Benchmark for Rb2B12H12 (Fm-3)

Volume: calculated: r²SCAN 12.26 Å³/atom | lab: 12.28 Å³/atom (diffraction)